DFT results

We ran DFT (PBEsol) on perovskite-type RbNbO3 in Amm2 (ε_[001] = -1.2%, uniaxial) and found that its lattice constant a is 3.997 Å, its lattice constant b is 5.790 Å, its lattice constant c is 5.751 Å, its density is 5.648 g/cm³, its longest distance from O to its first shell of neighbours is 2.009 Å and its mean transverse strain is 0.133 %. Experimentally, RbNbO3 (orthorhombic perovskite, Amm2) has a = 3.994, b = 5.822, c = 5.865 Å (single crystal, 293 K, single-crystal XRD, on the paper's own axes).